DFT results

At the PBEsol level, Na$_2$PdC$_2$ (#164) (-2.4% [0001] uniaxial strain) (remark: without LO-TO splitting) shows a highest zone-center phonon of 1920 cm-1. Experiment gives unstrained Na2PdC2 (P-3m1) a highest zone-centre phonon of 1862 cm⁻¹ (powder, Raman).
According to PBEsol, F6 Na1 Rh1 Tl2 (Fm-3m) (remark: without LO-TO splitting) has a highest zone-center phonon of 536 cm-1.
At the HSE06 level, PdSn$_2$ (#225) (-1.5% [001] uniaxial strain) (remark: without LO-TO splitting) shows a highest zone-center phonon of 140 cm-1.
According to rVV10, MoS$_3$ (#62) (remark: without LO-TO splitting) has a highest zone-center phonon of 520 cm-1.
At the GFN1-xTB (tight binding) level, AlB$_4$P$_3$As$_2$ (#160) (at a pressure of 1.5 GPa) (remark: without LO-TO splitting) shows a highest zone-center phonon of 729 cm-1.
At the r2SCAN+D4 level, RbNaCd$_2$P$_2$ (#99) (remark: without LO-TO splitting) shows a highest zone-center phonon of 261 cm-1.
At the PET-OMat-S (machine-learned potential) level, Pb$_6$SSe$_5$ (#12) (+1% (100) biaxial strain) (remark: without LO-TO splitting) shows a highest zone-center phonon of 157 cm-1.
According to PBEsol, La$_4$Mg$_3$Ga (#166) (+3% [1$\bar{1}$00] uniaxial strain) (remark: without LO-TO splitting) has a highest zone-center phonon of 206 cm-1.
According to HSE06, Zn$_2$SnS$_4$ (#82) (using the Zn$_2$SnSe$_4$ cell parameters) (remark: without LO-TO splitting) has a highest zone-center phonon of 325 cm-1.
At the rVV10 level, As2OSeS (P1, triclinic) (biaxially strained by -1.6% in the (010) plane) (remark: without LO-TO splitting) shows a highest zone-center phonon of 658 cm-1.
According to r2SCAN, Ca$_2$HgNBi (#123) (remark: without LO-TO splitting) has a highest zone-center phonon of 376 cm-1.
According to MACE-MPA-0 (machine-learned potential), AlInGa2S4Se2 (P1, triclinic) (uniaxially strained by +1.6% along [010]) (remark: without LO-TO splitting) has a highest zone-center phonon of 400 cm-1.
According to PBEsol, LuAl2N3 (Imm2) (remark: without LO-TO splitting) has a highest zone-center phonon of 680 cm-1.
At the LDA level, NiAs-type ScTe (#194) (ε = +2% along [1$\bar{1}$00], all other strain components zero) (remark: without LO-TO splitting) shows a highest zone-center phonon of 230 cm-1.
At the HSE06 level, Sn$_2$Ge$_4$SiC (#42) (+0.8% [001] uniaxial strain) (remark: without LO-TO splitting) shows a highest zone-center phonon of 571 cm-1.
According to PET-OMAD-S (machine-learned potential), Ca$_4$Cd (#87) (remark: without LO-TO splitting) has a highest zone-center phonon of 157 cm-1.
According to HSE06, VPtNi (#187) (remark: without LO-TO splitting) has a highest zone-center phonon of 275 cm-1.
According to rVV10, Pd$_3$TeS$_3$Se$_2$ (#156) (remark: without LO-TO splitting) has a highest zone-center phonon of 257 cm-1.
According to PET-OMAD-S (machine-learned potential), HgCdSTe (P3m1) (remark: without LO-TO splitting) has a highest zone-center phonon of 237 cm-1.
At the HSE06 level, Pt$_2$SeS (#69) (-2.25% [100] uniaxial strain) (remark: without LO-TO splitting) shows a highest zone-center phonon of 408 cm-1.
At the PBEsol level, wurtzite BeO (#186) (remark: without LO-TO splitting) shows a highest zone-center phonon of 871 cm-1. In experiments on it, the highest zone-centre phonon is 1097 cm⁻¹ (bromellite, Raman).
According to r2SCAN, Cs$_2$Pb$_2$I$_2$Cl$_3$Br (#38) (remark: without LO-TO splitting) has a highest zone-center phonon of 217 cm-1.
According to LDA, ZrRuAl$_2$ (#216) (remark: without LO-TO splitting) has a highest zone-center phonon of 347 cm-1.
According to r2SCAN, Mg$_3$ZnSe$_4$ (#166) (remark: without LO-TO splitting) has a highest zone-center phonon of 332 cm-1.
According to PBEsol, CoPt$_3$Al$_4$ (#146) (remark: without LO-TO splitting) has a highest zone-center phonon of 372 cm-1.
At the PET-OMAD-S (machine-learned potential) level, Y3GaSe2 (Immm) (+2% biaxial strain in the (001) plane) (remark: without LO-TO splitting) shows a highest zone-center phonon of 200 cm-1.
At the MACE-MPA-0 (machine-learned potential) level, Ga2PSb (R3m) (+2.4% biaxial strain in the (0001) plane, other dimensions held) (remark: without LO-TO splitting) shows a highest zone-center phonon of 338 cm-1.
According to PET-OMat-S (machine-learned potential), GaAl$_2$As$_2$Sb (#119) (remark: without LO-TO splitting) has a highest zone-center phonon of 353 cm-1.
According to r2SCAN, Ti$_3$WPd$_2$ (#65) (at a pressure of 4.5 GPa) (remark: without LO-TO splitting) has a highest zone-center phonon of 271 cm-1.
According to r2SCAN, Mg$_7$HgO$_8$ (#65) (remark: without LO-TO splitting) has a highest zone-center phonon of 651 cm-1.
According to HISS, 4H-Ag (#194) (ε = +2.4% along [11$\bar{2}$0], all other strain components zero) (remark: without LO-TO splitting) has a highest zone-center phonon of 145 cm-1.
At the r2SCAN level, Sc$_2$MnAuC (#123) (at a pressure of 6 GPa) (remark: not the ground state; without LO-TO splitting) shows a highest zone-center phonon of 685 cm-1.